bcc elemental silver by SCC-DFTB (tight binding) -> volume 19.3 Å³ per atom [expt.: Ag (Fm-3m): volume = 17.05 Å³/atom (293 K, diffraction)]
rock-salt scandium monophosphide in Fm-3m, No. 225 by DFT-r2SCAN -> density of states within about 0.2 eV of the Fermi level 0.104 states/eV per atom, shear modulus (Hill average) 70.08 GPa, Young's modulus (Hill average) 171.2 GPa, elastic constant C11 227.9 GPa, elastic constant C12 39.79 GPa, elastic constant C44 57.47 GPa
zinc-blende BP in F-43m, -1.2% uniaxial strain along [111] by DFT-PBEsol -> shear modulus (Hill average) 165.4 GPa, Young's modulus (Hill average) 377.7 GPa, energy relative to the unstrained cell 2.194 meV/atom, uniaxial stress, positive in tension -5.054 GPa, Poisson's ratio (Hill average) 0.141 [expt.: unstrained BP (F-43m): shear modulus = 136 GPa, Young's modulus = 324 GPa, Poisson's ratio = 0.19]
CuAu-ordered In0.5Ga0.5P, +2% biaxial strain in the (001) plane by rSCAN -> mean electron effective mass 0.10 electron masses [expt.: In0.5Ga0.5P (alloy, F-43m): electron mass = 0.092 m_e (film, optically detected cyclotron resonance)]